{"formula": "Y2ZrO5", "sg": "#12", "xc": "r²SCAN", "volume [Å³/atom]": 14}
{"formula": "Fe(BF4)F", "sg": "#85", "xc": "r²SCAN+U", "volume [Å³/atom]": 12}
{"formula": "Pb8Te7I2", "sg": "#8", "xc": "GGA-PBEsol", "volume [Å³/atom]": 36}
{"formula": "lithium disilicate", "sg": "#37", "xc": "GGA-PBE", "volume [Å³/atom]": 12, "observed": "volume = 11.23 Å³/atom (293 K, diffraction)"}
{"formula": "ZrGeTe4", "sg": "#36", "xc": "r²SCAN+D4", "volume [Å³/atom]": 30, "observed": "volume = 29.04 Å³/atom (150 K, diffraction)"}
{"formula": "ZrTiNi2Si2", "sg": "#31", "xc": "GGA-PBE", "volume [Å³/atom]": 14}
{"formula": "nickel(III) phosphate", "sg": "#152", "xc": "r²SCAN", "volume [Å³/atom]": 13}
{"formula": "Sc3SiC4", "sg": "#71", "xc": "r²SCAN", "volume [Å³/atom]": 11}
{"formula": "AgAl3As2Te2", "sg": "#115", "xc": "r²SCAN", "volume [Å³/atom]": 27}
{"formula": "LiPtIn2", "sg": "Cmcm", "xc": "r²SCAN", "volume [Å³/atom]": 20}
{"formula": "TlLuS2", "sg": "#194", "xc": "r²SCAN+rVV10", "volume [Å³/atom]": 25}
{"formula": "Li3(TeO3)(OH)", "sg": "#164", "xc": "r²SCAN+rVV10", "volume [Å³/atom]": 14, "observed": "Li3(TeO3)(OH) (P21/m): volume = 11.85 Å³/atom (293 K, diffraction)"}